Calculations on InGaN₂ (P4̄m2, tetragonal) (-2% (100) biaxial strain) with r2SCAN meta-GGA yield a strain energy E_s of 11.32 meV/atom and a mean in-plane stress (negative in compression) of -6.694 GPa. Calculations on Lu₂In (P6₃/mmc, hexagonal) with HSE06 hybrid DFT yield a volume per atom of 27 A^3/atom. Calculations on Zn3Se2Te (P3m1) with PBEsol+U+D4 (remark: doubtful) yield a static dielectric constant of 11. With HSE06 hybrid DFT, we obtain for TaNbMo₈ (Cmmm, orthorhombic) a heat of formation of -0.1 eV per atom. Calculations on KNdTe₂ (R3̄m, rhombohedral) with GGA-PBEsol yield a largest single-site spin moment (m_max) of 2.985 μB. With HSE06 hybrid DFT, we obtain for CaRu₂Al₃ (P4/mmm, tetragonal) a lowest optical phonon frequency at Γ (imaginary shown as negative) of 99.54 cm⁻¹. Calculations on Mg₂Cd₂Se₃S (Pmm2, orthorhombic) with GGA-PBEsol (remark: doubtful) yield an average high-frequency dielectric constant of 8.574 and an isotropically averaged refractive index n(λ → ∞) of 2.928. With v2-sregTM, we obtain for Sr₂Fe₂OS₂Cl₂ (I4/mmm, tetragonal) a net magnetization of 0.9 μ_B/atom. With HSE06 hybrid DFT, we obtain for HfSi₃C₄ (R3m, rhombohedral) a heat of formation of -0.1 eV per atom. Calculations on SrFeF₆ (R3̄, rhombohedral) with PBEsol+SOC yield a net magnetization of 0.3 μ_B/atom. Calculations on FrK₄Br₅ (Immm, orthorhombic) (uniaxially strained by +3.6% along [010], zero transverse strain) with HSE06 hybrid DFT yield a calculated band-gap energy of 5.2 eV. With OFR2, we obtain for V₂NiPt₂Pd (Pmm2, orthorhombic) a heat of formation of -0.4 eV per atom. Calculations on MnCoSi₄ (P4/mmm, tetragonal) (at the lattice parameters of MnOsSi₄) with GGA-PBEsol (remark: without LO-TO splitting) yield a highest-frequency Γ mode without LO–TO splitting of 466 cm⁻¹. Calculations on Sc₂SeS (R3̄m, rhombohedral) with DFT-LDA yield a heat of formation of -2.0 eV per atom. Calculations on MnIr4 (I4/m) with HSE06 hybrid DFT (remark: not the ground state) yield a volume per atom of 14 A^3/atom. Calculations on Tl₄CuAg₃S₄ (I4̄2m, tetragonal) with HSE06 hybrid DFT yield a calculated band-gap energy of 1.1 eV. With DFT-LDA, we obtain for ZrTiTe4 (P2/m) (+2.4% biaxial strain in the (100) plane) a volume per atom of 28 A^3/atom. With r2SCAN meta-GGA, we obtain for Ca₂IrPt₃ (R3̄m, rhombohedral) a ρ_calc of 12.91 g cm⁻³, a mean NN distance of 2.837 angstrom, a lattice parameter a of 5.391 angstrom, a c-axis lattice parameter of 13.15 angstrom and an average nearest-neighbor distance at the 6-coordinate Ir site of 2.688 angstrom. Calculations on ScSn₂TaO₆ (Amm2, orthorhombic) with MS1 yield an orientationally averaged effective hole mass (harmonic average) of 0.602 m_e. With GGA-PBEsol, we obtain for TaMoRu₄Pt₂ (I4/mmm, tetragonal) a bulk modulus B_0 of 318 GPa. Calculations on Pb₃O₄ (Pbam, orthorhombic) with r2SCAN meta-GGA (remark: without LO-TO splitting) yield a highest-frequency Γ mode without LO–TO splitting of 516 cm⁻¹. In the lab, Pb3O4 (minium, P42/mbc) shows a highest zone-centre phonon of 548 cm⁻¹ (powder, 295 K, micro-Raman). Calculations on ZrSn₂Se₆ (P3̄m1, trigonal) (at the lattice parameters of ZrPt₂Se₆) with HSE06+D3(BJ) (remark: without LO-TO splitting) yield a highest-frequency Γ mode without LO–TO splitting of 287 cm⁻¹. Calculations on Rb4PdPtH4 (Cmmm) with optB88-vdW yield a m_e* of 0.33 m_e. With optB88-vdW, we obtain for YAgCu (I4mm, tetragonal) an average DOS within approximately ±0.2 eV of the Fermi level of 0.434 states/eV per atom and an average v_F of 5.614 10⁵ m/s.